Computed values

Ga₂O₃ (C2/c, monoclinic) was studied in PBEsol, where its density equals 4.787 g/cm³, its mean distance to the nearest neighbour equals 1.862 Å, its lattice constant a equals 9.260 Å, its lattice constant b equals 5.889 Å, its lattice constant c equals 5.424 Å and its β of the conventional cell equals 118.4 °. Measurements on Ga2O3 (α (corundum), R-3c) find a density of 6.4762 g/cm³ (297 K, X-ray density).
Within r2SCAN, Al₄Ba (I4/mmm, tetragonal) (P = 2 GPa) is found to have a volume of 22.8 Å³ per atom.
A two-dimensional crystal of BiSb₃Se₃Te₃ was studied in WC, where its calculated band gap equals 0.48 eV.
Within HSE06, a two-dimensional crystal of ClInO is found to have an ionization potential of 8.70 eV.
Within r2SCAN, a two-dimensional crystal of S₂V (remark: doubtful) is found to have an ionization potential of 5.76 eV.
Within PBE+D3(BJ), HfS₄Sn (P3̄m1, trigonal) (fixed HfSnSe₄ cell) is found to have a calculated smallest direct gap of 1.712 eV.
orthorhombic AsCa₃N ((010) plane strained biaxially by +0.5%) was studied in PBEsol, where its calculated band gap equals 0.84 eV.
As₂In₃P (Pmm2, orthorhombic) ((001) plane strained biaxially by -1%) was studied in r2SCAN, where its calculated smallest direct gap equals 0.363 eV. Experiment gives unstrained As2In3P (alloy, F-43m) a band gap of 0.7 eV (0 K, transmission edge and photoluminescence).
CsCl-type IrGa (Pm-3m) was studied in vdW-DF-cx, where its volume equals 14.1 Å³ per atom. Experimentally, it has a volume of 13.55 Å³/atom (diffraction).
Al₃CoCuNi (Cmcm, orthorhombic) (P = 6 GPa) was studied in PET-OMAD-S (machine-learned potential), where its volume equals 11.7 Å³ per atom.
Within TPSS, MoN₂W (Cc, monoclinic) is found to have a density of states within about 0.4 eV of the Fermi level of 0.347 states/eV per atom.
CaO₆SrTi₂ (I4̄2m, tetragonal) (+1% uniaxial deformation along [110]) was studied in r2SCAN, where its energy relative to the unstrained cell equals 0.878 meV/atom and its uniaxial stress, positive in tension equals 2.672 GPa.
Within PBE, Cd5S4Se (R3m) is found to have a hole mass (harmonic mean over directions) of 0.338 m_e.
Within PBE, GdSSe (P4/nmm, tetragonal) (strained +1.12% in shear between [100] and [001]) is found to have a net magnetic moment of 2.30 μB per atom.
Ge₄SSe₂Te (Pm, monoclinic) (+1.5% uniaxial deformation along [001]) was studied in rev-vdW-DF2, where its mean electron effective mass equals 0.25 electron masses.
AgGa₂Hf (P4/mmm, tetragonal) ((001) plane strained biaxially by +1.5%) was studied in SevenNet-0 (machine-learned potential), where its volume equals 18.0 Å³ per atom.
Within r2SCAN, As₂BaNi₂ (I4/mmm, tetragonal) (fixed BaMo₂As₂ cell) is found to have a density of states within about 0.2 eV of the Fermi level of 0.912 states/eV per atom.
Within HSE06@PBE, BrIn₂P (Pmn2₁, orthorhombic) (-1.5% uniaxial deformation along [100]) is found to have a calculated smallest direct gap of 1.694 eV.
Within r2SCAN+rVV10, alpha-Ca is found to have a volume of 42.9 Å³ per atom. In the lab, it shows a volume of 43.63 Å³/atom (299 K, diffraction).
Within PBE, AlNi (R3̄m, rhombohedral) ((0001) in-plane biaxial strain of +1.6%, no out-of-plane cell relaxation) is found to have a density of states within about 0.2 eV of the Fermi level of 0.413 states/eV per atom, a mean Fermi velocity of 6.271 10⁵ m/s, an energy relative to the unstrained cell of 6.086 meV/atom and a mean in-plane stress, positive in tension of 4.658 GPa.
Within r2SCAN, Sc4InN5 (I4/m) (-1% biaxial strain in the (001) plane) is found to have a calculated smallest direct gap of 1.783 eV.
Within WC, RuNiAl2 (P4/mmm) is found to have a density of states within about 0.2 eV of the Fermi level of 0.240 states/eV per atom and a mean Fermi velocity of 6.076 10⁵ m/s.
Within PBEsol, AlCuTe₂ (P3m1, trigonal) ((0001) plane strained biaxially by +0.5%) is found to have an energy relative to the unstrained cell of 0.420 meV/atom and a mean in-plane stress, positive in tension of 0.535 GPa.
Within LDA, stannite-type Cu₂FeSe₄Sn is found to have a density of states within about 0.4 eV of the Fermi level of 0.447 states/eV per atom and a largest spin moment on one atom of 3.010 μB.